Simulation summary

Task: estimate the HSEsol result for Al2In4P5As (P3m1) (-1.6% biaxial strain in the (0001) plane).
Answer: computed smallest direct gap 1.457 eV

Task: estimate the PBEsol result for SrCuSeF (P4/nmm).
Answer: computed smallest direct gap 1.302 eV
As measured, SrCuSeF (P4/nmm) has a band gap of 2.8 eV (film, UV-vis-NIR optical transmission).

Q: What does GW (G0W0@HSE06) give for Nb2GeO6 (C2/c)?
A: The computed smallest direct gap is 3.522 eV.

Task: estimate the HSE06 result for NaAuO2 (C2/m).
Answer: computed smallest direct gap 3.375 eV

Q: What does rev-vdW-DF2 give for NiPS3 (C2/m) (+3% uniaxial strain along [100], other dimensions held)?
A: The computed smallest direct gap is 0.575 eV.
When unstrained NiPS3 (monoclinic, C2/m) is measured, the band gap is 1.6 eV (approximate).

Task: estimate the LDA result for H2Ca2O3 (P-3m1) (+0.8% uniaxial strain along [11-20]).
Answer: computed smallest direct gap 3.778 eV

Q: What does GFN1-xTB (tight binding) give for ordered Si0.5Ge0.5 (P-6m2) (remark: doubtful: the gap is so narrow that the bands may be crossed or inverted)?
A: The computed smallest direct gap is 0.986 eV.

Q: What does r²SCAN+D3(BJ) give for ZrSeS (P-3m1)?
A: The computed smallest direct gap is 0.979 eV.

Q: What does GW (G0W0@PBE) give for Sn6H18F2N2Pd (C2/m)?
A: The computed smallest direct gap is 3.847 eV.

Q: What does RS-DDH give for Sc2Ba2O5 (Pbam) (at 8 GPa)?
A: The computed smallest direct gap is 4.954 eV and the median optical transition energy E_med is 10.78 eV.

Task: estimate the MN12-SX result for CrMo2Si6 (C222).
Answer: computed smallest direct gap 0.835 eV

Q: What does HSE06 give for Ti2N2Se (P63/mmc) (remark: doubtful)?
A: The computed smallest direct gap is 1.400 eV.

Q: What does PBEsol+D3(BJ) give for C2H3AgClN (P21/m) (at 1.5 GPa)?
A: The computed smallest direct gap is 3.170 eV.

Q: What does HSEsol give for ordered Mg0.8Cd0.2Te (P3m1)?
A: The computed smallest direct gap is 2.320 eV.

Task: estimate the GW (G0W0@r²SCAN) result for C20H17ClN2O4 (P1) (at 2 GPa).
Answer: computed smallest direct gap 5.441 eV

Task: estimate the PBEsol result for Te2SeSO8 (Cm) (-2.4% uniaxial strain along [100]).
Answer: computed smallest direct gap 2.898 eV

Task: estimate the HSE06+D3(BJ) result for C8H20Cl4Se2Sn (P2_1/c) (at 0.5 GPa).
Answer: computed smallest direct gap 3.715 eV and directionally averaged hole effective mass (harmonic mean) 2.801 m_e

Q: What does HSE06 give for TlScK2Br6 (R3)?
A: The computed smallest direct gap is 4.218 eV.

Q: What does r²SCAN+D3(BJ) give for C22H16N2 (P2_1/c) (at 1 GPa)?
A: The computed smallest direct gap is 2.119 eV.

Q: What does r²SCAN+rVV10 give for Al2Te5 (C2/c) (on the lattice of In2Te5)?
A: The computed smallest direct gap is 1.139 eV.

Q: What does LDA give for Ba2SiO4 (P2_1/m) (-2.4% biaxial strain in the (100) plane)?
A: The computed smallest direct gap is 4.423 eV.

Task: estimate the HSE06@PBE result for LaCsS2 (R-3m) (+0.8% biaxial strain in the (11-20) plane).
Answer: computed smallest direct gap 3.611 eV

Task: estimate the GW (G0W0@PBE) result for cubic K2SiF6.
Answer: computed smallest direct gap 11.86 eV
As measured, it has an optical gap of 9.6 eV (powder, 7.3 K, exciton peak in synchrotron VUV luminescence excitation spectrum).

Q: What does DD-PBE0 give for β-TaNO (P2_1/c) (at 5 GPa)?
A: The computed smallest direct gap is 3.162 eV.
When TaNO (P21/c) at ambient pressure is measured, the smallest direct gap is 2.67 eV (powder, optical).

Q: What does GW (G0W0@r²SCAN) give for Be3Cd2S3Se2 (Imm2)?
A: The computed smallest direct gap is 3.002 eV.

Q: What does GLLB-SC give for In2Cu2Te3S (C2)?
A: The computed smallest direct gap is 0.720 eV.

Task: estimate the MS2 result for ZnCu2SiS2Se2 (Fmm2) (at 4 GPa).
Answer: computed smallest direct gap 1.281 eV

Task: estimate the SCAN+rVV10 result for Lu2Sr2BaO6 (I4/mmm) (on the lattice of BaSr2Sc2O6).
Answer: computed smallest direct gap 2.902 eV

Q: What does WC give for Pb4BaS5 (Immm) (on the lattice of BaPb4Se5)?
A: The computed smallest direct gap is 1.204 eV.

Q: What does GW (G0W0@HSE06) give for wolframite NbInO4 (+1% uniaxial strain along [010])?
A: The computed smallest direct gap is 5.329 eV and the median optical transition energy E_med is 9.349 eV.

Q: What does r²SCAN give for GaCoMgO4 (Imma) (remark: doubtful: two programs disagree under PBEsol)?
A: The computed smallest direct gap is 1.174 eV.

Q: What does HSE06+D3(BJ) give for Ti3SSe5 (Cm) (on the lattice of Sn3SSe5)?
A: The computed smallest direct gap is 0.879 eV.